{"compound": "hexagonal WSeTe", "space_group": "P-6m2", "system": "ε_biax = -0.75% in the (0001) plane", "method": "PBE+D3(BJ)", "remark": "without LO-TO splitting", "top zone-centre optical mode [cm-1]": 295}
{"compound": "wurtzite ZnO", "space_group": "P63mc", "lab value": "highest zone-centre phonon 551.7 cm⁻¹ (single crystal, 10 K, inelastic neutron scattering)", "method": "DFT (PBEsol)", "remark": "without LO-TO splitting", "top zone-centre optical mode [cm-1]": 532}
{"compound": "Li4SnS3O", "space_group": "Cmc21", "method": "SevenNet-l3i5 (machine-learned potential)", "remark": "without LO-TO splitting", "top zone-centre optical mode [cm-1]": 519}
{"compound": "wurtzite CdSe", "method": "DFT (PBE)", "remark": "without LO-TO splitting", "top zone-centre optical mode [cm-1]": 173}
{"compound": "rhombohedral Ti3MoGe4", "space_group": "R3", "method": "MACE-MPA-0 (machine-learned potential)", "remark": "without LO-TO splitting", "top zone-centre optical mode [cm-1]": 281}
{"compound": "SnGe", "space_group": "Pmma", "system": "+1.5% shear strain between [100] and [010]", "method": "GFN1-xTB (tight binding)", "remark": "without LO-TO splitting", "top zone-centre optical mode [cm-1]": 227}
{"compound": "rhombohedral ordered In0.5Al0.5P0.5Sb0.375As0.125", "space_group": "R3m", "system": "ε_biax = +1% in the (0001) plane", "method": "DFT (PBE)", "remark": "without LO-TO splitting", "top zone-centre optical mode [cm-1]": 403}
{"compound": "orthorhombic ThS2", "space_group": "Pnma", "system": "same cell size and shape as ThSe2", "method": "SevenNet-0 (machine-learned potential)", "remark": "without LO-TO splitting", "top zone-centre optical mode [cm-1]": 287}
{"compound": "monoclinic Al2GaYN4", "space_group": "Pm", "method": "DFT (PBEsol)", "remark": "without LO-TO splitting", "top zone-centre optical mode [cm-1]": 732}
{"compound": "ScAl2N3", "space_group": "P63mc", "system": "+3.38% shear strain between [1-100] and [11-20]", "method": "DFT (PBEsol)", "remark": "without LO-TO splitting", "top zone-centre optical mode [cm-1]": 809}
{"compound": "smithsonite (ZnCO3)", "space_group": "R-3c", "lab value": "highest zone-centre phonon 1408 cm⁻¹ (powder, Raman)", "method": "r2SCAN+D3(BJ)-ATM", "remark": "without LO-TO splitting", "top zone-centre optical mode [cm-1]": 1420}
{"compound": "W2CuNiAl8", "space_group": "P4/mmm", "method": "EAM (force field)", "remark": "doubtful: it relaxed to a cell whose proportions differ from the given one's by over 8%; without LO-TO splitting", "top zone-centre optical mode [cm-1]": 302}
{"compound": "WSSe", "system": "ultrathin sheet, in-plane strain: -1.2%, biaxial", "method": "DFT (PBEsol)", "remark": "without LO-TO splitting", "top zone-centre optical mode [cm-1]": 423}
{"compound": "orthorhombic GeTiO4", "space_group": "Cmmm", "method": "DFT (PBEsol)", "remark": "without LO-TO splitting", "top zone-centre optical mode [cm-1]": 799}
{"compound": "YAlO3", "space_group": "R-3c", "system": "-1.5% biaxial strain in the (0001) plane", "method": "DFT (PBE)", "remark": "without LO-TO splitting", "top zone-centre optical mode [cm-1]": 768}
{"compound": "rhombohedral CuIr", "space_group": "R-3m", "method": "PET-OMat-S (machine-learned potential)", "remark": "without LO-TO splitting", "top zone-centre optical mode [cm-1]": 241}